triclinic Ag8Hg16In7IrSe32 (space group P1) by r²SCAN+rVV10 => formation enthalpy -0.3 eV atom⁻¹
cubic La3YO6 (space group Ia-3) by r²SCAN+rVV10 => formation enthalpy -3.7 eV atom⁻¹
orthorhombic Ba4Ag4Ge2Te9 (space group Pbam) by r²SCAN => formation enthalpy -1.0 eV atom⁻¹
Rb2CN2 (space group C2/m) by r²SCAN => formation enthalpy -0.6 eV atom⁻¹
La2BiMn6Rh7O24 (space group R-3) by HSE => formation enthalpy -1.6 eV atom⁻¹
Sc5TaN6 (space group C2/m) by r²SCAN => formation enthalpy -2.1 eV atom⁻¹
tetragonal LiNd2Si2 (space group P4/mbm) by r²SCAN => formation enthalpy -0.7 eV atom⁻¹
monoclinic UBr3F (space group C2/m) by r²SCAN+D4 => formation enthalpy -2.2 eV atom⁻¹
zinc-blende AlAs (space group F-43m) by HSE => formation enthalpy -0.6 eV atom⁻¹; vs measured: formation enthalpy = -28 kcal/mol
ScZr2N3 (space group C2/m) by r²SCAN => formation enthalpy -2.0 eV atom⁻¹
tetragonal Cu16NbP15N32 (space group I-4) by HSE => formation enthalpy -0.3 eV atom⁻¹
monoclinic V5Te4 (space group C2/m) by r²SCAN => formation enthalpy -0.5 eV atom⁻¹
monoclinic Ca3NBr3 (space group P21/m) by r²SCAN => formation enthalpy -1.9 eV atom⁻¹
Ho2CdS4 spinel by r²SCAN => formation enthalpy -2.0 eV atom⁻¹
orthorhombic Ba6Zn2Ga (space group Fmmm) by r²SCAN+rVV10 => formation enthalpy -0.2 eV atom⁻¹
Si64O (space group R-3m), no spin by r²SCAN => formation enthalpy 0.0 eV atom⁻¹
Gd3InTa12O36 (space group Cm) by r²SCAN => formation enthalpy -3.2 eV atom⁻¹
wurtzite gallium phosphide (space group P63mc) by GGA-PBEsol => formation enthalpy -0.4 eV atom⁻¹; vs measured: GaP (F-43m): formation enthalpy = -100 kJ/mol, or -0.53 eV/atom (298 K, thermochemical tables)
NdCo3Ni3Ge4 (space group P-6m2), no spin by r²SCAN => formation enthalpy -0.3 eV atom⁻¹
monoclinic K2NaBP2 (space group C2/m) by r²SCAN => formation enthalpy -0.5 eV atom⁻¹
orthorhombic Li2Ac2Sn3 (space group Cmcm) by r²SCAN+rVV10 => formation enthalpy -0.8 eV atom⁻¹
rhombohedral Bi6O8S (space group R-3) by HSE => formation enthalpy -1.0 eV atom⁻¹
trigonal DyAl2Si2 (space group P-3m1) by r²SCAN => formation enthalpy -0.4 eV atom⁻¹
BaCu2Al3 (space group P6/mmm) by r²SCAN+rVV10 => formation enthalpy -0.2 eV atom⁻¹